DFT results

ordered CdS0.4Se0.4Te0.2 (space group I-4m2, #119)
functional: DFT (PBEsol)
lattice constant a: 4.300 Å
lattice constant c: 30.19 Å
density: 5.425 g/cm³
mean distance to the nearest neighbour: 2.599 Å
shortest distance from S to its first shell of neighbours: 2.551 Å
longest distance from S to its first shell of neighbours: 2.556 Å

TiSiO4 (space group P2, #3), ε_[001] = +3%, uniaxial
functional: rigid-ion Morse (force field)
volume: 15.8 Å³ per atom

PbIn2O4 (space group Ama2, #40)
functional: HSE06@PBE
theoretical smallest direct gap: 3.578 eV

BaHF (space group F-43m)
functional: DFT (PBE)
electron effective mass: 1.59 electron masses

tetragonal SrSnO3 (space group I4/mcm)
functional: DFT (PBE)
energy relative to the Pm-3m structure: -32.83 meV/atom

ZrSSe (space group P3m1, #156)
functional: HSE06 hybrid DFT
theoretical band gap: 1.11 eV
experimental value: ZrSSe (alloy, P-3m1): band gap 1.32 eV (optical absorption)

AlB5N6 (space group P-62m, #189)
functional: PBE+D3(BJ)
lattice constant a: 4.527 Å
lattice constant c: 6.555 Å
density: 2.357 g/cm³
mean distance to the nearest neighbour: 1.486 Å

IrCoSi2 (space group P21, #4), [001] axis strained by +2.4%, remaining dimensions unchanged
functional: PET-OMAD-S (machine-learned potential)
energy relative to the unstrained cell: 6.001 meV/atom
uniaxial stress, positive in tension: 6.411 GPa